DFT results

Task: estimate the r2SCAN+D4 result for monoclinic Mg3Zn2S3Se2 (space group Cm, no. 8).
Answer: calculated E_g 2.98 eV

Task: estimate the DD-r2SCANH+SOC result for triclinic Zn4Al3GaAs4O4 (space group P1, no. 1).
Answer: calculated E_g 1.68 eV

Q: What does r2SCAN meta-GGA give for tetragonal La2Zn2PSbO2 (space group P4mm, no. 99) (-1.5% uniaxial strain along [100])?
A: The calculated E_g is 0.30 eV.

Task: estimate the r2SCAN meta-GGA result for monoclinic CsRbK2Cl4 (space group P2/m, no. 10).
Answer: calculated E_g 5.55 eV

Task: estimate the PBE0 result for Al4PAs2Sb (space group R3m) (+3% uniaxial strain along [0001]).
Answer: calculated E_g 1.60 eV

Task: estimate the DFT (PBEsol) result for tetragonal AgScGeS4 (space group I-4, no. 82) (on the lattice of AgAlGeS4).
Answer: calculated E_g 1.49 eV

Q: What does optB88-vdW give for Sn11C (space group P3m1)?
A: The calculated E_g is 0.00 eV.

Task: estimate the r2SCAN meta-GGA result for monoclinic V10CoNi (space group C2/m, no. 12).
Answer: calculated E_g 0.00 eV

Task: estimate the r2SCAN meta-GGA result for monoclinic Ca4Cu3AuGa2 (space group Cm, no. 8).
Answer: calculated E_g 0.00 eV

Task: estimate the HSE06 hybrid DFT result for orthorhombic Zr3Co (space group Cmcm, no. 63).
Answer: calculated E_g 0.00 eV

Task: estimate the HISS result for Ti2TaMo3 (space group Cmmm) (+2% uniaxial strain along [100]).
Answer: calculated E_g 0.00 eV

Task: estimate the r2SCAN+D4 result for rhombohedral SrCdS2O8 (space group R-3, no. 148) (on the lattice of SrMgS2O8).
Answer: calculated E_g 5.66 eV

Task: estimate the MS2 result for trigonal Sn2SiGe3 (space group P3m1, no. 156).
Answer: calculated E_g 0.00 eV

Q: What does DFT (PBEsol) give for cubic V2WRu (space group Fm-3m, no. 225) (at 3 GPa)?
A: The calculated E_g is 0.00 eV.

Q: What does HSE06 hybrid DFT give for monoclinic In3Al4SbAs6 (space group Cm, no. 8)?
A: The calculated E_g is 1.10 eV.

Q: What does DD-RSH-CAM give for InGa2P3 (space group I-4m2) (-2.4% biaxial strain in the (001) plane)?
A: The calculated E_g is 1.94 eV.

Q: What does HISS give for tetragonal Ti2Ni (space group I4/mmm, no. 139) (+2.4% biaxial strain in the (001) plane)?
A: The calculated E_g is 0.00 eV.

Q: What does HSE06 hybrid DFT give for hexagonal AlB2 (space group P6/mmm, no. 191) (+2.4% uniaxial strain along [11-20], other dimensions held)?
A: The calculated E_g is 0.00 eV.

Q: What does DFT (PBEsol) give for trigonal ScTlGeBr6 (space group P312, no. 149) (on the lattice of ScTlGeCl6)?
A: The calculated E_g is 2.01 eV.

Task: estimate the r2SCAN meta-GGA result for orthorhombic HfGeO4 (space group Cmmm, no. 65) (+3% biaxial strain in the (001) plane, other dimensions held).
Answer: calculated E_g 2.00 eV

Q: What does DFT-LDA give for CaTiF6 (space group C2/m)?
A: The calculated E_g is 4.84 eV.

Task: estimate the DFT (PBEsol) result for tetragonal PbSnSe2 (space group P4/mmm, no. 123) (+1.6% biaxial strain in the (001) plane, other dimensions held).
Answer: calculated E_g 0.00 eV

Q: What does PBE0+SOC give for orthorhombic Mg2Zn2S3Te (space group Amm2, no. 38) (-2.4% uniaxial strain along [010])?
A: The calculated E_g is 2.61 eV.

Q: What does HISS give for CaGa2Si2 (space group P63/mmc) (on the lattice of CaAl2Si2)?
A: The calculated E_g is 0.00 eV.

Task: estimate the r2SCAN+D3(BJ) result for monoclinic Sc4GeO8 (space group C2/m, no. 12).
Answer: calculated E_g 4.00 eV

Task: estimate the HSE12s result for trigonal Zr2SnS5Se (space group P3m1, no. 156) (at 2 GPa).
Answer: calculated E_g 1.10 eV

Q: What does DFT (PBEsol) give for rhombohedral CaSnO3 (space group R-3, no. 148)?
A: The calculated E_g is 3.08 eV.
When CaSnO3 (R-3) is measured, the band gap is 4.4 eV (powder, optical absorption).

Q: What does optPBE-vdW give for rhombohedral GeSb2Se2Te2 (space group R-3m, no. 166)?
A: The calculated E_g is 0.00 eV.

Task: estimate the HSE06 hybrid DFT result for orthorhombic LaLu2Ga2 (space group Fmmm, no. 69).
Answer: calculated E_g 0.00 eV

Task: estimate the HSE06 hybrid DFT result for TaRh2Ga (space group P4/mmm) (on the lattice of VRh2Ga).
Answer: calculated E_g 0.00 eV

Q: What does HSE06+D3(BJ) give for monoclinic PS2 (space group C2, no. 5)?
A: The calculated E_g is 2.67 eV.

Task: estimate the PBE0 result for cubic ZrSi5N8 (space group F-43m, no. 216).
Answer: calculated E_g 5.27 eV